formula; space group; system; theory; volume [Å³/atom]; lab value
β-Sn; I41/amd; at 3 GPa; PBEsol; 25.6; Sn (I41/amd) at ambient pressure: volume 27.05 Å³/atom (diffraction)
fluorite-type LaH2; Fm-3m; +2% biaxial strain in the (001) plane; PBE; 15.4; unstrained LaH2 (Fm-3m): volume 15.17 Å³/atom (diffraction)
tetragonal InAl2P2As; I-4m2, #119; (001) in-plane biaxial strain of -3%; PBEsol+D3; 22.2; -
hexagonal KAs4O6Br; P6/mmm, #191; -; PBEsol; 18.0; volume 17.86 Å³/atom (diffraction)
RuMo; P-3m1; -; PBEsol; 14.4; -
rhombohedral ordered In0.5Ga0.5N; R3m, #160; +0.5% strain applied along the [0001] axis; PBEsol; 13.4; -
rock-salt ZrN; Fm-3m; +1.5% uniaxial strain along [110]; PET-OMAD-S (machine-learned potential); 11.9; unstrained ZrN (Fm-3m): volume 11.99 Å³/atom (diffraction)
tetragonal LuCu2Si2; I4/mmm, #139; -; PBEsol; 14.8; -
cubic InP; F-43m, #216; +1.5% strain applied along the [001] axis; Vashishta (force field); 25.4; unstrained InP (F-43m): volume 25.41 Å³/atom (diffraction)
wurtzite SiC; -; at 6 GPa; PET-OMAD-S (machine-learned potential); 10.1; SiC (P63mc) at ambient pressure: volume 10.34 Å³/atom (diffraction)
B2 ScAg; -; -; rev-vdW-DF2; 19.9; volume 19.86 Å³/atom (diffraction)
B4 ZnO; -; -1% strain applied along the [0001] axis; LDA+U; 11.4; unstrained ZnO (P63mc): volume 11.80 Å³/atom (diffraction)